{"compound": "Zn2OCl2", "space_group": "Fddd, no. 70", "system": "[001] axis strained uniaxially by +1.5%", "method": "HSE06", "computed minimum direct band gap [eV]": 3.924, "hole effective mass (harmonic mean over directions) [m_0]": 1.301, "elastic strain energy [meV atom⁻¹]": 0.959, "uniaxial stress σ (positive in tension) [GPa]": 1.283}
{"compound": "Ba2ZnS3", "space_group": "Pnma, no. 62", "system": "under biaxial strain of -0.8% in the (001) plane", "method": "GW (G0W0 from r2SCAN)", "computed minimum direct band gap [eV]": 3.268, "measured": "unstrained Ba2ZnS3 (Pnma): band gap 3.18 eV (powder, optical absorption spectrum)"}
{"compound": "BeCu2GeS4", "space_group": "I-4, no. 82", "method": "HSE06", "computed minimum direct band gap [eV]": 2.527, "optical transition energy (median) [eV]": 7.048}
{"compound": "delafossite silver aluminium oxide", "space_group": "R-3m, no. 166", "system": "[1-100] axis strained uniaxially by -2.4%", "method": "HSE06", "computed minimum direct band gap [eV]": 4.139, "elastic strain energy [meV atom⁻¹]": 5.947, "uniaxial stress σ (positive in tension) [GPa]": -7.116}
{"compound": "Cs2PbHgCl6", "space_group": "Fm-3m", "method": "HSE06", "computed minimum direct band gap [eV]": 3.156, "hole effective mass (harmonic mean over directions) [m_0]": 0.471}
{"compound": "Sb2S3", "system": "sheet, +1.6% uniaxial strain along a shortest lattice vector", "method": "PBEsol+D3", "computed minimum direct band gap [eV]": 1.298}
{"compound": "MgHgSe2", "space_group": "P-4m2, no. 115", "method": "HSE06", "computed minimum direct band gap [eV]": 1.331}
{"compound": "PdN2F14", "space_group": "I4/m, no. 87", "system": "under biaxial strain of +4.5% in the (001) plane", "method": "DD-RSH-CAM", "computed minimum direct band gap [eV]": 9.671}
{"compound": "In2Al2B3N7", "space_group": "Imm2, no. 44", "method": "HSE06", "computed minimum direct band gap [eV]": 2.861}
{"compound": "Rb2AgNbO4", "space_group": "I-42m, no. 121", "system": "in the Rb2KNbO4 lattice", "method": "r²SCAN", "computed minimum direct band gap [eV]": 2.443}
{"compound": "MoOBrCl3", "space_group": "P1, no. 1", "method": "HSE06", "computed minimum direct band gap [eV]": 1.730}
{"compound": "C28H22O2S4", "space_group": "P2_1/c, no. 14", "method": "HSE06+D3(BJ)", "remark": "doubtful: the cell isn't fully relaxed", "computed minimum direct band gap [eV]": 1.960, "hole effective mass (harmonic mean over directions) [m_0]": 1.569}
{"compound": "LiAgSn2Te2F2", "space_group": "P-4m2", "method": "HSE06", "computed minimum direct band gap [eV]": 1.921}
{"compound": "Zr2TiS3Se3", "space_group": "R3, no. 146", "system": "under uniaxial strain of +1% in the [11-20] direction, other dimensions fixed", "method": "r2SCAN0", "computed minimum direct band gap [eV]": 2.370}
{"compound": "In2O3", "space_group": "P63mc", "system": "at 12 GPa", "method": "HSE06", "computed minimum direct band gap [eV]": 0.525, "measured": "In2O3 (Ia-3) at ambient pressure: optical gap 3.7 eV (roughly, the onset of strong absorption, above a weak onset, at an unstated temperature)"}
{"compound": "C14H8Se2", "space_group": "Pbca, no. 61", "system": "at p = 2 GPa", "method": "N12", "computed minimum direct band gap [eV]": 2.390}
{"compound": "AuAsTe", "space_group": "C2/c, no. 15", "method": "HSE06", "computed minimum direct band gap [eV]": 1.114}
{"compound": "H4SnNCl3", "space_group": "R3, no. 146", "system": "in the H4SnNBr3 lattice", "method": "HSE06", "computed minimum direct band gap [eV]": 4.215, "hole effective mass (harmonic mean over directions) [m_0]": 0.734}
{"compound": "Sn2Si3", "space_group": "Imma", "method": "HSE06", "computed minimum direct band gap [eV]": 0.319}
{"compound": "In3Ga2BP6", "space_group": "P3m1, no. 156", "system": "in the In3Ga2BAs6 lattice", "method": "HSE06", "computed minimum direct band gap [eV]": 0.431}
{"compound": "Ga3AlPAs3", "space_group": "P3m1, no. 156", "method": "HSE06", "computed minimum direct band gap [eV]": 1.701}
{"compound": "Cd4Zn4Se7Te", "space_group": "Pmm2, no. 25", "system": "+4.5% [001]/[100] shear strain", "method": "r²SCAN", "computed minimum direct band gap [eV]": 1.075}
{"compound": "CdGeIn2O5", "space_group": "P3m1, no. 156", "system": "in the CdGeGa2O5 lattice", "method": "HSE06", "computed minimum direct band gap [eV]": 2.241}
{"compound": "MnO3Cl", "space_group": "Cmc2_1, no. 36", "system": "at p = 2 GPa", "method": "rVV10", "computed minimum direct band gap [eV]": 1.591}